Simulation summary

formula & symmetry & system & method & remark & result & measured \\
\hline
CsCuMoS$_{4}$ & I$\bar{4}$ & - & HSE06 hybrid DFT & - & computed direct gap E$_{g}$^dir 2.56 eV; computed band gap in the presence of spin-orbit coupling 2.16 eV & - \\
Nd$_{2}$O$_{3}$ (neodymium oxide) & R$\bar{3}$c & ISPIN = 1 & r2SCAN meta-GGA & 4f levels left out & computed direct gap E$_{g}$^dir 4.64 eV & Nd2O3 (C-form, Ia-3): optical gap = 4.0 eV (film, 298 K, UV absorption edge) \\
KNaCaNbAs3 & Pnma & - & HSE06 hybrid DFT & - & computed direct gap E$_{g}$^dir 1.49 eV & - \\
Mg$_{3}$BiN & Pm$\bar{3}$m & - & HSE06 hybrid DFT & - & computed direct gap E$_{g}$^dir 1.47 eV; computed band gap in the presence of spin-orbit coupling 0.80 eV & - \\
ZrO(OH)$_{2}$ & P2$_{1}$/c & - & HSE06 hybrid DFT & - & computed direct gap E$_{g}$^dir 6.08 eV & - \\
Sr3PtHfTiO9 & P21/c & - & HSE06 hybrid DFT & - & computed direct gap E$_{g}$^dir 3.67 eV & - \\
Al1 I5 Nb1 Se2 & C2/m & - & HSE06 hybrid DFT & - & computed direct gap E$_{g}$^dir 2.02 eV; computed band gap in the presence of spin-orbit coupling 1.90 eV & - \\
Mg$_{3}$SnMo$_{6}$O$_{16}$ & R$\bar{3}$m & - & HSE06 hybrid DFT & - & computed direct gap E$_{g}$^dir 2.24 eV & - \\
NaSr$_{5}$GeSe$_{5}$ & Pm & - & r2SCANh & - & computed direct gap E$_{g}$^dir 2.29 eV; computed band gap in the presence of spin-orbit coupling 2.23 eV; crystal density 4.25 g/cm^3; energy above the convex hull of competing phases 48 meV per atom & - \\
rock-salt CrN & Fm-3m & - & HSE06 hybrid DFT & - & computed direct gap E$_{g}$^dir 1.88 eV & - \\
CoAlO$_{2}$(OH)$_{2}$ & Pm & - & HSE06 hybrid DFT & - & computed direct gap E$_{g}$^dir 4.51 eV & - \\
LiInO$_{2}$ (lithium indium oxide) & Fd$\bar{3}$m & - & r2SCAN+rVV10 & - & computed direct gap E$_{g}$^dir 3.10 eV & - \\
La$_{4}$Si$_{2}$PO$_{8}$Cl & P2$_{1}$ & - & HSE06 hybrid DFT & - & computed direct gap E$_{g}$^dir 2.89 eV; computed band gap in the presence of spin-orbit coupling 2.84 eV & - \\
Ba3Ti2O7 & I4/mmm & no spin & r2SCAN meta-GGA & - & computed direct gap E$_{g}$^dir 2.36 eV & - \\
AgInSiSe$_{4}$ & I$\bar{4}$ & - & HSE06 hybrid DFT & - & computed direct gap E$_{g}$^dir 2.46 eV & - \\
Li$_{2}$HfN$_{2}$ & P6$_{3}$/mmc & - & DFT (PBEsol) & - & computed direct gap E$_{g}$^dir 1.45 eV; computed band gap in the presence of spin-orbit coupling 0.97 eV & - \\
CuAu-ordered GaAlN$_{2}$ & - & - & HSE06 hybrid DFT & - & computed direct gap E$_{g}$^dir 4.18 eV; computed band gap in the presence of spin-orbit coupling 4.17 eV; crystal density 4.76 g/cm^3; energy above the convex hull of competing phases 19 meV per atom & - \\
CaMg$_{4}$O$_{5}$ & R$\bar{3}$m & - & HSE06 hybrid DFT & - & computed direct gap E$_{g}$^dir 6.12 eV & - \\
Mg$_{4}$CdO$_{5}$ & C2/m & - & r2SCAN meta-GGA & - & computed direct gap E$_{g}$^dir 3.98 eV & - \\
LiLa$_{2}$SbO$_{6}$ & P2$_{1}$/c & - & HSE06 hybrid DFT & - & computed direct gap E$_{g}$^dir 6.29 eV; computed band gap in the presence of spin-orbit coupling 6.00 eV & - \\
LaAgOS & P4/nmm & - & r2SCAN+rVV10 & - & computed direct gap E$_{g}$^dir 1.77 eV & - \\
GaSiTe & R$\bar{3}$m & - & HSE06 hybrid DFT & - & computed direct gap E$_{g}$^dir 1.66 eV; computed band gap in the presence of spin-orbit coupling 1.19 eV & - \\
CsKSe2 & Pmmn & - & HSE06 hybrid DFT & - & computed direct gap E$_{g}$^dir 2.38 eV; computed band gap in the presence of spin-orbit coupling 2.08 eV & - \\
SnSi$_{9}$ & Imm2 & - & HSE06 hybrid DFT & - & computed direct gap E$_{g}$^dir 0.82 eV; computed band gap in the presence of spin-orbit coupling 0.71 eV & - \\
Y$_{2}$Te$_{3}$ (yttrium(III) telluride) & R$\bar{3}$m & - & HSE06 hybrid DFT & - & computed direct gap E$_{g}$^dir 2.43 eV; computed band gap in the presence of spin-orbit coupling 1.46 eV & - \\
Sr$_{2}$MgCdAs$_{2}$Se & P6$_{3}$mc & - & HSE06 hybrid DFT & - & computed direct gap E$_{g}$^dir 1.72 eV; computed band gap in the presence of spin-orbit coupling 1.61 eV & - \\
GaAlTe$_{3}$ & Cc & - & HSE06 hybrid DFT & - & computed direct gap E$_{g}$^dir 1.84 eV; computed band gap in the presence of spin-orbit coupling 1.46 eV & - \\
SnSe$_{2}$ (tin diselenide) & I$\bar{4}$2d & - & HSE06 hybrid DFT & - & computed direct gap E$_{g}$^dir 2.00 eV & SnSe2 (P-3m1): smallest direct gap = 1.62 eV (optical measurement) \\
ZnAs$_{2}$O$_{4}$ (zinc metaarsenite) & Pnma & - & HSE06 hybrid DFT & - & computed direct gap E$_{g}$^dir 3.98 eV & - \\
Zn(OH)F (zinc hydroxyfluoride) & Pnma & - & HSE06 hybrid DFT & - & computed direct gap E$_{g}$^dir 4.82 eV & - \\
chalcopyrite BeSnAs2 & I-42d & - & HSE06 hybrid DFT & - & computed direct gap E$_{g}$^dir 1.55 eV; computed band gap in the presence of spin-orbit coupling 1.21 eV & - \\
Cs$_{2}$BaSrBr$_{6}$ & P2$_{1}$/c & - & HSE06 hybrid DFT & - & computed direct gap E$_{g}$^dir 5.81 eV & - \\